{"formula": "ordered Ba₀.₅Sr₀.₅TiO₃", "sg": "No. 166", "case": "2 + 2 superlattice", "xc": "GGA-PBE", "volume per atom [Å³ per atom]": 13}
{"formula": "WSSe", "case": "freestanding sheet", "xc": "vdW-DF-cx", "calculated lowest direct bandgap [eV]": 1.847}
{"formula": "WS₂", "case": "freestanding sheet, two layers, turned 180°, S over S", "xc": "revPBE", "E_vac − E_CBM [eV]": 3.7}
{"formula": "ordered Cd₀.₅Hg₀.₅O", "sg": "No. 156", "measured": "Cd0.5Hg0.5O (C2/m): volume 15.04 Å³/atom (diffraction)", "xc": "r2SCAN meta-GGA", "volume per atom [Å³ per atom]": 17}
{"formula": "ordered Zn₀.₅Hg₀.₅S", "sg": "No. 31", "xc": "PET-MAD-S 1.6 (machine-learned potential)", "volume per atom [Å³ per atom]": 23}
{"formula": "calcite-type GaBO₃", "xc": "GGA-PBE", "remark": "doubtful: it includes the strain energy of another functional's geometry", "enthalpy of formation [eV/atom]": -2.1}
{"formula": "ordered Hf₀.₅Ti₀.₅SiO₄", "sg": "No. 65", "case": "1 + 1 superlattice", "xc": "GGA-PBE", "crystal density [g/cc]": 5.708, "mean nearest-neighbor separation [Å]": 1.858, "cell length a [Å]": 6.351, "unit cell dimension b [Å]": 6.494, "c-axis lattice parameter [Å]": 5.792, "average nearest-neighbor distance around Ti (CN = 6) [Å]": 1.975}
{"formula": "B4AsPSb2", "sg": "R3m", "case": "2 + 2 superlattice", "xc": "revPBE", "conduction-band effective mass [m₀]": 0.33}
{"formula": "MoSe2", "case": "sheet, two layers, parallel, Se over Se", "xc": "GGA-PBEsol", "calculated lowest direct bandgap [eV]": 1.494}
{"formula": "MoTe₂", "case": "freestanding sheet, two layers, turned 180°, Te over Te", "xc": "rev-vdW-DF2", "E_vac − E_CBM [eV]": 4.0}
{"formula": "AlInGaP₂As", "sg": "No. 25", "case": "2 + 2 superlattice", "xc": "PET-MAD-S 1.6 (machine-learned potential)", "volume per atom [Å³ per atom]": 23}
{"formula": "Ta3Nb3Sb2", "sg": "R-3", "case": "2 + 2 superlattice", "xc": "GGA-PBE", "crystal density [g/cc]": 11.93, "mean nearest-neighbor separation [Å]": 2.717, "cell length a [Å]": 7.483, "c-axis lattice parameter [Å]": 18.35, "average nearest-neighbor distance around Nb (CN = 14) [Å]": 3.077, "average nearest-neighbor distance around Ta (CN = 14) [Å]": 3.075}
{"formula": "ordered W₀.₅Mo₀.₅SeS", "sg": "No. 156", "case": "4 + 4 superlattice", "xc": "r2SCAN+rVV10", "K0 [GPa]": 55}
{"formula": "In2S3", "case": "sheet, two layers, parallel, S over S", "xc": "HSEsol", "calculated lowest direct bandgap [eV]": 1.810}
{"formula": "GeBi₂Te₄", "case": "freestanding sheet, two layers, parallel, Te over Te", "xc": "DFT-LDA", "remark": "doubtful", "E_vac − E_CBM [eV]": 4.4}
{"formula": "HfZrSO", "sg": "No. 156", "case": "1 + 1 superlattice", "xc": "GGA-PBEsol", "enthalpy of formation [eV/atom]": -2.0}